Calculated properties

When rock-salt CaTe (Fm-3m) is calculated with PBEsol, the computed VBM–CBM gap is 1.4 eV. As measured, it has an optical gap of 4.1 eV.